First-principles data

When cubic BaSeO₄ (F-43m, #216) is calculated with PBEsol, the elastic tensor component C11 is 57.89 GPa, the elastic tensor component C12 is 38.64 GPa and the elastic tensor component C44 is -4.18 GPa. When CsCl-type RuNb is calculated with PBEsol (remark: doubtful: the cell is unstable against strain in DFT), the elastic tensor component C11 is 172.9 GPa, the elastic tensor component C12 is 298.8 GPa and the elastic tensor component C44 is 76.50 GPa. When rhombohedral PbZnTe₂ (R-3m, #166) is calculated with SevenNet-l3i5 (machine-learned potential), the elastic tensor component C11 is 44.35 GPa, the elastic tensor component C12 is 52.06 GPa, the elastic tensor component C13 is 30.87 GPa, the elastic tensor component C33 is 66.75 GPa and the elastic tensor component C44 is -4.89 GPa. When cubic CoPt (Pm-3m, #221) is calculated with PBE (remark: doubtful: the cell is unstable against strain in DFT), the elastic tensor component C11 is 117.3 GPa, the elastic tensor component C12 is 252.6 GPa and the elastic tensor component C44 is 122.8 GPa. When ReFePt4Ga2 (R-3m) is calculated with PET-OMat-S (machine-learned potential), the elastic tensor component C11 is 232.6 GPa, the elastic tensor component C12 is 206.9 GPa, the elastic tensor component C13 is 157.7 GPa, the elastic tensor component C33 is 189.9 GPa and the elastic tensor component C44 is -7.06 GPa. When cubic SnSe (Fm-3m, #225) (lattice fixed to that of GeSe) is calculated with PET-OMat-S (machine-learned potential), the elastic tensor component C11 is 264.7 GPa, the elastic tensor component C12 is 15.18 GPa and the elastic tensor component C44 is -7.06 GPa. We ran r2SCAN on cubic TaMg (Pm-3m, #221) (remark: doubtful: the cell is unstable against strain in DFT) and found that its elastic tensor component C11 is 96.99 GPa, its elastic tensor component C12 is 124.4 GPa and its elastic tensor component C44 is 95.80 GPa. When In (I4/mmm) is calculated with r2SCAN (remark: doubtful: the cell's symmetry or starting geometry may have kept it from a lower structure), the elastic tensor component C11 is 65.27 GPa, the elastic tensor component C12 is 57.17 GPa, the elastic tensor component C13 is 47.68 GPa, the elastic tensor component C33 is 47.71 GPa and the elastic tensor component C44 is 8.41 GPa. Experimentally, it has a C11 of 45.35 GPa (tetragonal, single crystal, 300 K, adiabatic), a C12 of 39.5 GPa (single crystal, 293 K), a C13 of 40.5 GPa (single crystal, 293 K), a C33 of 44.4 GPa (single crystal, 293 K) and a C44 of 6.51 GPa (tetragonal, single crystal). We ran PET-OMat-S (machine-learned potential) on cubic NiMo₂ (Fm-3m, #225) (remark: doubtful: the cell is unstable against strain in DFT) and found that its elastic tensor component C11 is 213.3 GPa, its elastic tensor component C12 is 208.6 GPa and its elastic tensor component C44 is -54.22 GPa. When Pt is calculated with GFN1-xTB (tight binding), the elastic tensor component C11 is 196.4 GPa, the elastic tensor component C12 is 191.7 GPa and the elastic tensor component C44 is -23.24 GPa. Experimentally, it has a C11 of 346.7 GPa (single crystal, 300 K), a C12 of 254 GPa (extrapolated to 0 K) and a C44 of 76.5 GPa (single crystal, 300 K). When CaZnNI (R3m) is calculated with SevenNet-0 (machine-learned potential), the elastic tensor component C11 is 91.61 GPa, the elastic tensor component C12 is 63.36 GPa, the elastic tensor component C13 is 0.47 GPa, the elastic tensor component C33 is -14.39 GPa and the elastic tensor component C44 is -4.38 GPa. We ran GFN1-xTB (tight binding) on CaF2-type NiSi₂ and found that its elastic tensor component C11 is 97.31 GPa, its elastic tensor component C12 is 97.22 GPa and its elastic tensor component C44 is 18.68 GPa. We ran rev-vdW-DF2 on SnMgS2 (P4mm) (remark: doubtful: the cell is unstable against strain in DFT) and found that its elastic tensor component C11 is 11.53 GPa, its elastic tensor component C12 is 143.2 GPa, its elastic tensor component C13 is 4.74 GPa, its elastic tensor component C33 is 24.04 GPa and its elastic tensor component C44 is 0.94 GPa. We ran PBE on tetragonal ordered Nb₀.₅Ta₀.₅ (P4/mmm, #123) (remark: doubtful: the cell is unstable against strain in DFT) and found that its elastic tensor component C11 is 256.0 GPa, its elastic tensor component C12 is 159.8 GPa, its elastic tensor component C13 is 122.1 GPa, its elastic tensor component C33 is 283.4 GPa and its elastic tensor component C44 is 31.29 GPa. When trigonal LaLuO₃ (P3m1, #156) is calculated with SevenNet-0 (machine-learned potential), the elastic tensor component C11 is 182.7 GPa, the elastic tensor component C12 is 151.7 GPa, the elastic tensor component C13 is 75.55 GPa, the elastic tensor component C33 is 144.0 GPa and the elastic tensor component C44 is 54.06 GPa. When tetragonal NiPd₂Zn (P4/mmm, #123) is calculated with MACE-MPA-0 (machine-learned potential), the elastic tensor component C11 is 239.2 GPa, the elastic tensor component C12 is 62.70 GPa, the elastic tensor component C13 is 141.7 GPa, the elastic tensor component C33 is 175.3 GPa and the elastic tensor component C44 is 88.73 GPa.